First-principles data

HSE06 hybrid DFT gives SnGe2O6 (C2/c) a calculated Eg of 4.2 eV.

HSE06 hybrid DFT gives Cd6SnO8 (Fm-3m) a calculated Eg of 1.4 eV.

HSEsol gives Pb11CdSn4Te16 (Cm) (no spin) a calculated Eg of 0.1 eV.

G0W0 with spin-orbit coupling gives Cd4GeSe6 (Cc) a calculated Eg of 1.9 eV. In the lab, Cd4GeSe6 (Cc) shows a band gap of 1.77 eV (single crystal, direct, photocurrent quantum yield spectra).

r2SCAN+rVV10 predicts that Mg3Si2Se6 (P-31c) has a calculated Eg of 2.8 eV.

evGW0 predicts that RbCuO2 (Cmcm) has a calculated Eg of 3.9 eV.

HSE06 hybrid DFT predicts that cubic perovskite SrSiO3 has a calculated Eg of 4.8 eV.

HSE06 hybrid DFT predicts that PdSeO3 (P21/m) has a calculated Eg of 2.8 eV. When PdSeO3 (P21/m) is measured, the optical gap is 2.71 eV (nanostructure, 2 layers, UV-vis absorption).

HSE06 hybrid DFT predicts that XeNO3F (P21/c) has a calculated Eg of 4.4 eV.

r2SCAN meta-GGA predicts that SrY (P-3m1) has a calculated Eg of 0.0 eV.

HSE06 hybrid DFT predicts that Mg4TeSe2S (P-4m2) has a calculated Eg of 2.8 eV.

r2SCAN+rVV10 predicts that RbBaPS4 (Pnma) has a calculated Eg of 2.5 eV.

r2SCAN meta-GGA predicts that ZrCd (P4/mmm) has a calculated Eg of 0.0 eV.

HSE06+D3 gives Sb2Te3 (Pnma) a calculated Eg of 0.6 eV. In experiments on Sb2Te3 (tetradymite, R-3m), the band gap is 0.3 eV (298 K).

HSE06 hybrid DFT gives BaCoO2 (P3121) a calculated Eg of 2.6 eV.

HSE06 hybrid DFT predicts that LiSrB3S6 (Cc) has a calculated Eg of 3.9 eV.

DFT (PBEsol) gives BaCrF4 (I4/mcm) a calculated Eg of 2.0 eV.

HSE06 hybrid DFT predicts that BiScO4 (P2/c) has a calculated Eg of 2.8 eV.

r2SCAN+rVV10 gives anti-CdCl2-type Cs2O a calculated Eg of 1.6 eV. Experiment gives it a band gap of 2.0 eV (n-type).

rev-vdW-DF2 gives Sb2Se (P-3m1) a calculated Eg of 0.0 eV.

HSE06 hybrid DFT gives MgInGaO4 (Imma) a calculated Eg of 3.7 eV.

HSE06 hybrid DFT gives Na2Co(CO3)2 (R-3) a calculated Eg of 4.7 eV.

HSE06 hybrid DFT predicts that NiAl15Sn8O32 (P1) has a calculated Eg of 1.9 eV.

HSE06 hybrid DFT predicts that Ga7Ru(BF4)8 (P1) has a calculated Eg of 3.1 eV.